Compound & Symmetry & Case & observed & Functional & Remark & Result \\
\hline
body-centered cubic Nb & - & - & plasma energy = 7.91 eV (from infrared Drude fit, optical), product of resistivity and mean free path = 3.7 10⁻¹⁶ Ω m² (the empirical constant of Goodman and Kuhn) & BLYP & - & density of electronic states g(E) within roughly 0.2 eV on either side of the Fermi level 1.506 states/eV per atom; average band velocity magnitude at E_F 5.632 10⁵ m/s; direction-averaged ω_p 9.545 eV; direction-averaged ρλ 3.778 10⁻¹⁶ Ω m² \\
Zr2Ba3Te7 & I4/mmm, tetragonal & - & - & r2SCAN meta-GGA & doubtful & density of electronic states g(E) within roughly 0.4 eV on either side of the Fermi level 0.140 states/eV per atom \\
2H-SnS2 & P-3m1, trigonal & - & - & PBE+D3(BJ) & - & mean atomic volume 22.5 Å3/atom \\
orthorhombic TiBaO3 & - & at 2.5 GPa & TiBaO3 (tetragonal, P4mm) at ambient pressure: smallest direct gap = 3.05 eV (single crystal, 298 K, from k^2 extrapolation, optical absorption edge) & DFT-LDA & - & theoretical min. direct gap 2.193 eV \\
NiAs-type NiTe & - & +0.5% biaxial strain in the (0001) plane & unstrained NiTe (NiAs type, P63/mmc): density = 8.37 g/cm³ (X-ray density, X-ray powder diffraction); unstrained NiTe (imgreite, P63/mmc): a = 3.96, c = 5.38 Å (synthetic) & DFT (PBEsol) & - & a-axis lattice constant 3.993 Å; lattice parameter c 5.150 Å; calculated density 8.700 g/cm3; ⟨d_NN⟩ 2.608 Å; minimum first-shell distance around Ni 2.575 Å; maximum distance from Ni to its first-shell neighbors 2.641 Å \\
Sn3Ge4Si3 & R3m, rhombohedral & - & - & DFT (PBEsol) & - & mean atomic volume 25.3 Å3/atom \\
calcite-type CoCO3 & - & - & - & DFT (PBEsol) & - & total magnetic moment per atom 0.00 μB per atom \\
Ti2ZrN3 & P2/m & - & - & PET-MAD-S 1.6 (machine-learned potential) & - & frequency of the lowest Γ-point optical mode (negative values denote imaginary frequencies) 152.4 cm⁻¹ \\
BiRbO2 & R-3m, rhombohedral & - & - & DFT (PBEsol) & - & a-axis lattice constant 3.609 Å; lattice parameter c 19.44 Å; calculated density 7.417 g/cm3; ⟨d_NN⟩ 2.545 Å \\
InScN2 & I-42d & - & - & DFT (PBE) & doubtful: it includes the strain energy of another functional's geometry & E_form -0.74 eV atom⁻¹ \\
LiAsF6 & R-3 & -3% uniaxial strain along [11-20] & - & DFT (PBEsol) & doubtful & mean atomic volume 11.9 Å3/atom \\
NiPt2Co6Fe5 & P4mm, tetragonal & +3% uniaxial strain along [110], other dimensions held & - & DFT (PBEsol) & - & density of electronic states g(E) within roughly 0.4 eV on either side of the Fermi level 0.879 states/eV per atom; spin polarisation of the electronic states near the Fermi level -52.91 %; highest spin moment of any atom 2.767 μ_B; strain energy 11.18 meV/atom; uniaxial stress (tension positive) 10.31 GPa \\
ZnHgCdSe3 & P3m1, trigonal & - & - & PBE+D3(BJ) & - & E_form -0.43 eV atom⁻¹ \\
Zn3SSe2 & Immm & - & - & DFT (PBEsol) & - & mean atomic volume 17.5 Å3/atom \\
BiAgCl4 & C2/m, monoclinic & - & - & PBE+D4 & - & E_form -0.89 eV atom⁻¹ \\
SnGeC14 & P-4m2, tetragonal & +1% biaxial strain in the (001) plane & - & DFT (PBE) & - & static relative permittivity 8.0 \\
Ru4CuAl5 & P-6m2 & - & - & MACE-MPA-0 (machine-learned potential) & - & incompressibility 156 GPa \\
KGdSn2O6 & P4/mmm & - & - & DFT (PBEsol) & - & mean atomic volume 13.1 Å3/atom \\
Pb3ZrTi2O9 & Pmm2 & -3% biaxial strain in the (010) plane & - & DFT (PBEsol) & - & strain energy 16.11 meV/atom; mean biaxial stress (tension positive) -6.650 GPa \\
InY2N3 & Immm, orthorhombic & - & - & DFT (PBE) & - & electron band mass 0.38 mₑ \\
Mg2HfGeO6 & R3 & +2.25% biaxial strain in the (0001) plane & - & DFT (PBE) & - & theoretical min. direct gap 3.373 eV \\
V2MnO6 & C2/m, monoclinic & - & - & DFT (PBE) & - & mean atomic volume 13.7 Å3/atom \\
SnHfSe4 & P-3m1, trigonal & - & - & rev-vdW-DF2 & doubtful: it includes the strain energy of another functional's geometry & E_form -0.84 eV atom⁻¹ \\
vacancy-ordered double perovskite PtCs2I6 & - & -1.2% biaxial strain in the (001) plane & unstrained PtCs2I6 (Fm-3m): optical gap = 1.3 eV (powder, UV-vis-NIR with integrating sphere) & HSE06@PBE & - & theoretical band gap E_g 1.17 eV \\
In3Ga3N2As4 & Pm & - & - & MACE-MPA-0 (machine-learned potential) & - & E_form -0.11 eV atom⁻¹ \\
Ni2TlYF8 & I422, tetragonal & - & - & r2SCAN meta-GGA & - & highest spin moment of any atom 1.770 μ_B \\
LaSr3Si8 & R32, rhombohedral & - & - & DFT (PBEsol) & - & density of electronic states g(E) within roughly 0.4 eV on either side of the Fermi level 0.369 states/eV per atom \\
InAlGa2O6 & R3, rhombohedral & - & - & DFT (PBE) & - & static relative permittivity 15.0 \\
SiIn & I-4m2, tetragonal & - & - & DFT (PBEsol) & - & E_form 0.35 eV atom⁻¹ \\
TaBiS2Se2 & P3m1, trigonal & at 4.5 GPa & - & r2SCAN+rVV10 & - & density of electronic states g(E) within roughly 0.2 eV on either side of the Fermi level 0.643 states/eV per atom \\
Pd2GeSi & P21 & +1.5% biaxial strain in the (100) plane & - & DFT (PBE) & - & theoretical band gap E_g 0.00 eV \\
pyrargyrite Ag3SbS3 & - & -0.8% biaxial strain in the (0001) plane & unstrained Ag3SbS3 (R3c): volume = 21.94 Å³/atom (diffraction) & DFT (PBEsol) & - & mean atomic volume 21.2 Å3/atom \\